Computed values

ordered Hf0.5Zr0.25Ti0.25O2 (space group Cm) | WC | computed min. direct gap: 3.074 eV
HfCl4 (hafnium tetrachloride) (space group P2/c), -0.5% uniaxial deformation along [001] | GLLB-SC | computed min. direct gap: 6.305 eV
Hg2CdTe3 (space group P3m1) | PBE0 (remark: doubtful: the run may have ended in a false, metastable or unconverged electronic or spin state) | computed min. direct gap: 0.331 eV
ordered Ga0.8Al0.2P (space group I-4) | DFT-PBEsol | computed min. direct gap: 2.025 eV
SrHF (strontium hydride fluoride) (space group F-43m), (001) in-plane biaxial strain of +1.5%, no out-of-plane cell relaxation | GW (G₀W₀@PBE) | computed min. direct gap: 7.573 eV
Sb2S3 (antimony sulfide), sheet, biaxially strained in plane by -0.5% | DFT-PBEsol | computed min. direct gap: 0.946 eV
KSbN2O8 (space group R-3) | PBEsol0 | computed min. direct gap: 4.641 eV
2H-tungsten disulphide (space group P6_3/mmc) | DFT-PBE | computed min. direct gap: 1.798 eV; vs experimental value: smallest direct gap 1.98 eV (300 K, A exciton transition energy, exciton binding not added)
RuZrN2 (space group R-3m), pressure: 10 GPa | DFT-r2SCAN | computed min. direct gap: 1.017 eV
SrPbHf2O6 (space group Fm-3m) | PBE0 | computed min. direct gap: 5.293 eV
ordered Ga0.5Al0.5N (space group R3m), +2.25% shear deformation between [11-20] and [1-100] | PBE0@PBE | computed min. direct gap: 4.590 eV
SiO2 (space group Fd-3m), +1.2% uniaxial strain along [001] | DFT (LDA) | computed min. direct gap: 5.225 eV; vs experimental value: unstrained SiO2 (P42/mnm): optical gap 8.75 eV (single crystal, 290 K, optical absorption threshold)
ordered W0.75Mo0.25Se1.5Te0.5 (space group Pmm2), +1% uniaxial deformation along [001] | HSE06@PBE | computed min. direct gap: 1.390 eV
Ga3Al3AsP5 (space group P1), at 2 GPa | PBE+D3+SOC | computed min. direct gap: 1.617 eV
rhombohedral BTO, +1.2% (0001) biaxial strain | DFT (LDA) | computed min. direct gap: 2.562 eV; vs experimental value: unstrained BaTiO3 (tetragonal, P4mm): smallest direct gap 3.13 eV (single crystal, 298 K, from k^2 extrapolation, optical absorption edge)
cubic cesium silver indium chloride, +2% uniaxial deformation along [111] | HSE06@PBE | computed min. direct gap: 2.266 eV